calcium lead selenide (Ca$_{3}$PbSe$_{4}$) (Pm$\bar{3}$m, cubic) by r2SCAN+rVV10 => κ$_{L}$ along the highest-κ direction at 300 K (r2SCAN, BTE) 7.34 W m⁻¹ K⁻¹
WSi (P213), spin-orbit: if heavy by Eliashberg theory (on r2SCAN's linear response, with PBEsol's spin-orbit correction) => ξ$_{0}$ (clean limit, r2SCAN + any SOC correction) 26 nm, superconducting gap variation across the Fermi surface (r2SCAN, SOC-corrected where applicable) 15 %, r2SCAN λ⟨ω²⟩ with spin-orbit correction where applied 351 meV²
rubidium yttrium telluride (RbYTe$_{2}$) (P6$_{3}$/mmc, hexagonal) by DFT-r2SCAN => shear modulus 18 GPa, Young's modulus 45 GPa
AgAl$_{3}$As$_{2}$Te$_{2}$ (P$\bar{4}$m2, tetragonal) by r2SCAN+rVV10, without spin-orbit coupling, averaged at 300 K, over all directions => avg. m$_{h}$* 0.71 m0
Zr-Be compound ZrBe$_{2}$ (P6/mmm, hexagonal) by G0W0@r2SCAN => hot-electron lifetime at 2 eV (G0W0) 4.2 fs, inelastic mean free path (IMFP) of 2 eV electrons from G₀W₀ 2.5 nm, inelastic mean free path (IMFP) of 5 eV electrons from G₀W₀ 1.0 nm, G0W0 quasiparticle lifetime of holes 2 eV below the Fermi level 1.9 fs, hole IMFP at 2 eV (G0W0) 1.1 nm
Ti5Te4 (I4/m) by DFT-PBEsol => K$_{0}$ 78 GPa
GaSbS$_{4}$ (P2/m, monoclinic) by vdW-DF3-opt2 => E$_{form}$ -0.30 eV per atom
pyrite-type zinc diselenide (Pa$\bar{3}$, cubic) by DFT-r2SCAN => high-frequency dielectric constant ε$_{∞}$ (r2SCAN) 10.22
TaGa2 (Pnma), (210) surface by DFT-r2SCAN => electron work function 4.55 eV
ε-dititanium nitride (P4$_{2}$/mnm, tetragonal) by DFT-r2SCAN => shear modulus 123 GPa, Young's modulus 310 GPa
fergusonite lanthanum orthoniobate by r2SCAN+rVV10 => volume per atom 13.8 A^3/atom [experiment: volume = 13.85 Å³/atom (diffraction)]
lithium beryllium antimonide (LiBeSb) (P6$_{3}$mc, hexagonal) by DFT-HSE06 => theoretical minimum direct band gap 1.77 eV, theoretical band gap including spin-orbit coupling 1.13 eV
In$_{3}$SbTe$_{3}$ (I4$_{1}$32, cubic) by r2SCAN+rVV10 => K$_{0}$ 38 GPa
orthorhombic-I ZrO2 (Pbca) by HSE06+D3 => frequency of the highest optical mode at Γ calculated with the HSE06 hybrid functional, neglecting LO–TO splitting 816 cm⁻¹, Raman scattering efficiency of the strongest peak above 50 cm⁻¹ (HSE06) 77.1 10⁻⁹ per cm and steradian, area of the most intense Raman band as a percentage of the total spectral area (HSE06) 12 %, HSE06 differential Raman cross section per unit volume summed over all non-LO lines above 50 cm⁻¹ 652.4 10⁻⁹ per cm and steradian [experiment: ZrO2 (monoclinic, P21/c): highest zone-centre phonon = 757 cm⁻¹ (highest Raman-active mode, Raman spectroscopy)]
SrBiSb (P21/m) by r2SCAN+rVV10 => ω$_{p}$,mid/ω$_{p}$,max (principal values) 0.92, flat-surface absorptance averaged over the solar spectrum 45 %, light transmittance τ$_{v}$ of a layer of thickness 10 nm under daylight illumination 27 %, LSPR quality factor −ε′/ε″ (λ = 1064 nm) 0.00, spectral reflectance at 1064 nm 56 %, polarised reflectance contrast ΔR at 1064 nm 16 points
Ti5Si2C3 (R-3m) by DFT-r2SCAN => magnetization M 0.00 μB/atom
Ba-Ag-Zn compound Ba$_{3}$Ag$_{3}$Zn (C2/m, monoclinic) by DFT-r2SCAN => shear modulus 11 GPa, Young's modulus 29 GPa
potassium trichlorocadmate (KCdCl$_{3}$) (Pnma, orthorhombic), nonmagnetic calculation by r2SCAN+rVV10 => density ρ 3.01 g cm⁻³, E$_{coh}$ 2.97 eV per atom [experiment: KCdCl3 (E24, Pnma): density = 3.33 g/cm³]
Zr$_{8}$O$_{3}$N$_{2}$ (C2/m, monoclinic) by isotropic Eliashberg theory in r2SCAN => isotropic Eliashberg T$_{c}$ (r2SCAN) 0.0 K
CuAl$_{3}$Sb$_{2}$Te$_{2}$ (P$\bar{4}$m2, tetragonal) by DFT-HSE06 => magnetization M 0.00 μB/atom
γ-dinickel orthosilicate, double counting: following, bands: r2scan, kelvin: 600, wavelength: 633 by r2SCAN+DMFT at 600 K with no U on the anions => E$_{g}$ (paramagnetic, DMFT optics) 4.4 eV, DMFT-calculated reflectivity R at λ = 633 nm 9 %, α$_{DMFT}$(λ = 633 nm) 0.0 per μm, optical absorption edge of the insulator at α = 5 μm⁻¹ from dynamical mean-field theory 5.2 eV, DMFT solar absorptance of a 200 nm film 0.0 %
SnVO4 (P-421m) by Meep, on r2SCAN+U with the gap of HSE06 => wire-grid polarizer extinction ratio at 365 nm 2.3 dB, optical transmission through the wire-grid polarizer (WGP) at 365 nm 92 %
NaCl-type scandium monosulphide by anisotropic Eliashberg theory in r2SCAN => Tc within anisotropic Migdal-Eliashberg theory at the r2SCAN level 8.8 K [experiment: superconducting temperature = 4.8 K (by specific heat, on a polycrystal)]
zinc-blende Ge$_{0.5}$Si$_{0.5}$, temperature: 300, mass of: Si, mass: 72.6 by Boltzmann equation in r2SCAN, with Si's mass set to 72.6 => κ$_{l}$,avg (300 K, BTE, r2SCAN, mass of one element modified) 79.25 W m⁻¹ K⁻¹, phonon thermal conductivity κ$_{ph}$ in the highest-κ direction at 300 K, from the Boltzmann equation with r2SCAN and a modified mass for one element 79.25 W m⁻¹ K⁻¹, minimum over directions of the lattice thermal conductivity κ$_{l}$ at 300 K from r2SCAN Boltzmann transport with mass substitution on one element 79.25 W m⁻¹ K⁻¹, κ$_{L}$,max/κ$_{L}$,min at 300 K (r²SCAN, BTE, mass of one element modified) 1.00, orientationally averaged lattice thermal conductivity κ$_{l}$ at 300 K with monoisotopic elements and mass substitution on one species (Peierls–Boltzmann equation, r2SCAN) 88.16 W m⁻¹ K⁻¹, mean relative phonon linewidth at 300 K (BTE, r2SCAN, one element's mass changed) 0.30 %
CrTiSbO$_{6}$ (P4$_{2}$nm, tetragonal) by Boltzmann equation in the hybrid HSE06 (remark: without scattering by spins) => ratio of maximum to minimum directional lattice thermal conductivity at 300 K from the Boltzmann transport equation with HSE06 1.11, smallest eigenvalue of κ$_{lat}$ (HSE06, phonon BTE, T = 300 K) 19.64 W m⁻¹ K⁻¹, Tr(κ$_{ph}$)/3 at 300 K at the HSE06 level 20.38 W m⁻¹ K⁻¹
pyrochlore yttrium hafnate by r2SCAN0 => E$_{form}$ -3.90 eV per atom
Ti-Mo-Tc compound TiMoTc$_{2}$ (Fm$\bar{3}$m, cubic) by DFT-r2SCAN => width of the energy window where the principal components of Re ε differ in sign 0.00 eV, C* value in CIELAB colour space 3, CIE 1976 lightness (L*) 81.8, CIE a* 3, b* (yellowness/blueness) -1, minimum plasma energy over polarizations 4.18 eV
chalcopyrite CuGaTe2 (I-42d), temperature: 300 by HSE06+D3 => lattice thermal conductivity along the most conductive direction at 300 K from the Boltzmann transport equation with HSE06 14.55 W m⁻¹ K⁻¹, average lattice thermal conductivity without isotope scattering at 300 K from the Boltzmann transport equation using HSE06 14.20 W m⁻¹ K⁻¹, four-phonon scattering fraction for heat-carrying phonons at 300 K (BTE, HSE06) 17.6 %, HSE06 BTE mean free path Λ$_{50}$ at 50% thermal conductivity accumulation at 300 K 323.7 nm, lattice contribution to the a-axis thermal conductivity at 300 K (HSE06 + BTE) 13.63 W m⁻¹ K⁻¹, lattice thermal conductivity along the b axis at 300 K from the Boltzmann transport equation with HSE06 13.63 W m⁻¹ K⁻¹ [experiment: thermal conductivity = 8 W/(m K) (polycrystal, 295 K, laser flash with Dulong-Petit heat capacity)]
ScTi2Co3 (P4/mmm) by r2SCAN+rVV10 => volume per atom 13.9 A^3/atom
SiPN$_{3}$ (P2$_{1}$, monoclinic), element: P by an NMR calculation (GIPAW in PBEsol, calibrated on measured shifts) => mean δ(³¹P) -42 ppm
Sr2SnO4 (P42/ncm) by DFT-r2SCAN => volume per atom 14.9 A^3/atom
ordered In$_{0.5}$Al$_{0.5}$Te (I4/mcm, tetragonal) by a calculation of effective masses (r2SCAN on HSE06's structure, without spin-orbit coupling) => vertical energy spacing from the valence band edge to the next band below 1.02 eV